Simulation summary

## In3Al2P3As2 in Imm2, on the lattice of In3Ga2P3As2
r2SCANh results
calculated smallest direct gap: 1.994 eV

## LaLuO3 in R-3
HSE results
calculated smallest direct gap: 5.821 eV
observed: LaLuO3 (perovskite, Pnma): optical gap = 5.6 eV

## In4P3As in P3m1
rSCAN results
calculated smallest direct gap: 0.730 eV

## AlSiCN in P3m1, -2.4% uniaxial strain along [11-20], other dimensions held
DD-r2SCANH results
calculated smallest direct gap: 5.976 eV

## Sn2SeS3 in R-3m, +2.4% biaxial strain parallel to (0001)
SCAN+rVV10 results
calculated smallest direct gap: 0.912 eV

## ZrSn2C3 in Imm2
B3LYP results
calculated smallest direct gap: 2.508 eV

## AlGaO2Cl2 in Pmm2
DD-RSH-CAM results
calculated smallest direct gap: 7.820 eV

## KLiS in P-6m2
QSGW results
calculated smallest direct gap: 5.180 eV

## InGaN2 in R3m
B1WC results
calculated smallest direct gap: 1.108 eV
observed: In0.5Ga0.5N (alloy, wurtzite, P63mc): band gap = 1.75 eV (film, 295 K, optical absorption)

## InGa5ScSb7 in R3m
GGA-PBEsol results
remark: doubtful: the gap is so narrow that the bands may be crossed or inverted
calculated smallest direct gap: 0.051 eV

## BeTe in P42/mnm, -1% uniaxial strain along [110]
r²SCAN results
calculated smallest direct gap: 2.468 eV
observed: unstrained BeTe (F-43m): smallest direct gap = 4.1 eV (298 K)

## Hg5SeTe4 in I-4
PBE0-1/3 results
calculated smallest direct gap: 0.804 eV

## Ba2NF in R-3m
LDA results
calculated smallest direct gap: 0.734 eV

## In3Ga4P6As in R3m
HSE results
calculated smallest direct gap: 1.520 eV

## TiSiC2 in P6_3mc
HSE results
calculated smallest direct gap: 1.712 eV

## Sr3Al2As3P in C2, +1.2% uniaxial strain along [100]
r²SCAN results
calculated smallest direct gap: 1.574 eV

## InGaAlAs3 in P3m1, -3% uniaxial strain along [0001]
PBEsol+D3(BJ) results
calculated smallest direct gap: 0.400 eV

## GaAlN2 in P4/nmm, +3% shear strain between [110] and [001]
HSE results
calculated smallest direct gap: 3.503 eV

## MgCd2S2Se in Imm2, under 1 GPa pressure
MN12-SX results
calculated smallest direct gap: 2.373 eV

## CaZn4Se5 in I-4m2
TPSSh results
calculated smallest direct gap: 2.208 eV

## LiHF in C2/m
HSE results
calculated smallest direct gap: 9.372 eV

## Ag2CaSiTe4 in I-42m
DD-RSH-CAM results
calculated smallest direct gap: 2.255 eV

## NaInS2 in P3m1
r2SCAN0 results
calculated smallest direct gap: 3.896 eV

## PbZn3Se2STe in Cm
HSE results
calculated smallest direct gap: 2.471 eV